Simulation summary

Crystal	Symmetry	Case	Functional	Calculated E$_{g}$ [eV]	lab value
AgTl$_{5}$	I4/mcm	-	HSE12s	0.0	-
SnGeSSe$_{3}$	P3m1	-	HSE06+D3	0.5	-
BaZn2As2	P-3m1	-1% biaxial strain in the (0001) plane	r2SCAN-L	0.5	unstrained BaZn2As2 (tetragonal ThCr2Si2-type (beta), I4/mmm): band gap = 0.23 eV (ceramic, four-probe dc conductivity)
LaZnAl$_{2}$Ga	I4mm	-	optB86b-vdW	0.0	-
BaMgO$_{2}$	P4/mmm	-	HISS	2.3	-
Mo$_{3}$Co$_{2}$NiSi$_{3}$	P3m1	uniaxial strain ∥ [1-100]: -1%	GGA-PBEsol	0.0	-
orthorhombic AgCNS	Pnnm	+1% uniaxial strain along [001]	HSE	3.6	AgCNS (C2/c): band gap = 3.4 eV (powder, nanostructure, diffuse reflectance)
C$_{18}$H$_{12}$IN$_{3}$O$_{3}$	P-1	-	DD-PBE0+SOC	4.1	-
TiZnCu2S4	I-4	-	optB88-vdW	0.7	-
TiVPtS6	Cm	-	r2SCAN+rVV10	0.0	-
NbSe$_{2}$ (niobium diselenide)	P4$_{2}$/mnm	-	GGA-PBEsol	0.0	NbSe2 (P63/mmc): band gap = 0 eV (a metal, no gap)
Rh$_{4}$CuAl$_{3}$	Pmmm	under 1.5 GPa	OFR2	0.0	-